Simulation summary

CoNi2Cu (Pmm2) | MACE-MPA-0 (machine-learned potential) | mean atomic volume: 11.2 Å3/atom
MoWN2 (Imm2) | PET-MAD-S 1.6 (machine-learned potential) | mean atomic volume: 10.1 Å3/atom
Zr5HfN8 (R-3m) | GGA-PBEsol | mean atomic volume: 13.3 Å3/atom
Co3Ir (Pm-3m) | GGA-PBEsol | mean atomic volume: 11.2 Å3/atom
GaIn3P4 (P-43m) | PET-MAD-S 1.6+D3(BJ) (machine-learned potential) | mean atomic volume: 23.9 Å3/atom
Sn2CuAu (P-3m1) | PET-OMAD-S (machine-learned potential) | mean atomic volume: 20.3 Å3/atom
niningerite (MgS) | PET-OMat-S (machine-learned potential) | mean atomic volume: 17.8 Å3/atom [experiment: volume 17.61 Å³/atom (diffraction)]
rock-salt GaAs (Fm-3m) | PET-OMat-S (machine-learned potential) | mean atomic volume: 19.5 Å3/atom [experiment: GaAs (F-43m): volume 22.59 Å³/atom (diffraction)]
MoK2O4 (C2/m) | PET-OMAD-S (machine-learned potential) | mean atomic volume: 18.0 Å3/atom [experiment: volume 18.21 Å³/atom (diffraction)]
Si5C3Sn2 (Cm) | LDA | mean atomic volume: 15.2 Å3/atom
Al2SeS (P63mc) | MACE-MPA-0+D3(BJ) (machine-learned potential) | mean atomic volume: 23.3 Å3/atom
VLuS4 (I41/amd) | GGA-PBEsol | mean atomic volume: 22.4 Å3/atom
In2NP (P3m1) | GGA-PBE | mean atomic volume: 21.0 Å3/atom
In3AlO6 (Cm) | SevenNet-0 (machine-learned potential) (remark: doubtful: it relaxed to a cell whose proportions differ from the given one's by over 8%) | mean atomic volume: 12.9 Å3/atom
Al2Ag2SeS3 (C2) | GGA-PBEsol | mean atomic volume: 21.5 Å3/atom
CuAl2O4 (Fd-3m) | PBE+U | mean atomic volume: 9.7 Å3/atom [experiment: volume 9.40 Å³/atom (diffraction)]
SnPbPCl (P2/m) | LDA | mean atomic volume: 25.4 Å3/atom
CuPt-ordered Ga2PAs | GGA-PBE | mean atomic volume: 22.3 Å3/atom
AlGaAs2 (Pmn21) | MACE-MPA-0+D3(BJ) (machine-learned potential) | mean atomic volume: 22.8 Å3/atom
SrCaZnN2 (Cmcm) | MACE-MPA-0 (machine-learned potential) | mean atomic volume: 17.9 Å3/atom
CdPb2S2Se (P-3m1) | SevenNet-0 (machine-learned potential) | mean atomic volume: 25.7 Å3/atom
Ge7Si (C2/m) | GGA-PBEsol | mean atomic volume: 22.4 Å3/atom
Ge4Te3S (Pm-3m) | MS2 | mean atomic volume: 24.3 Å3/atom
Ga2AsN (P-4m2) | PET-OMat-S (machine-learned potential) | mean atomic volume: 17.1 Å3/atom
NbTa (Pm-3m) | GGA-PBEsol | mean atomic volume: 17.6 Å3/atom
t-HfO2 | SevenNet-0 (machine-learned potential) | mean atomic volume: 11.3 Å3/atom [experiment: HfO2 (P21/c): volume 11.53 Å³/atom (diffraction)]
AlGaNAs (P2221) | GGA-PBE | mean atomic volume: 16.5 Å3/atom
InGa4Sb5 (Cm) | GGA-PBEsol | mean atomic volume: 29.8 Å3/atom
3R-NbS2 | r2SCAN+D3(BJ) | mean atomic volume: 19.4 Å3/atom
ZnHg2Te2S (Cm) | GGA-PBE | mean atomic volume: 30.7 Å3/atom
MnCoFeNi5 (P4/mmm) | PET-OMat-S (machine-learned potential) | mean atomic volume: 11.1 Å3/atom
CsRbAs2O4 (Pmc21) | PBE+D3(BJ) | mean atomic volume: 20.9 Å3/atom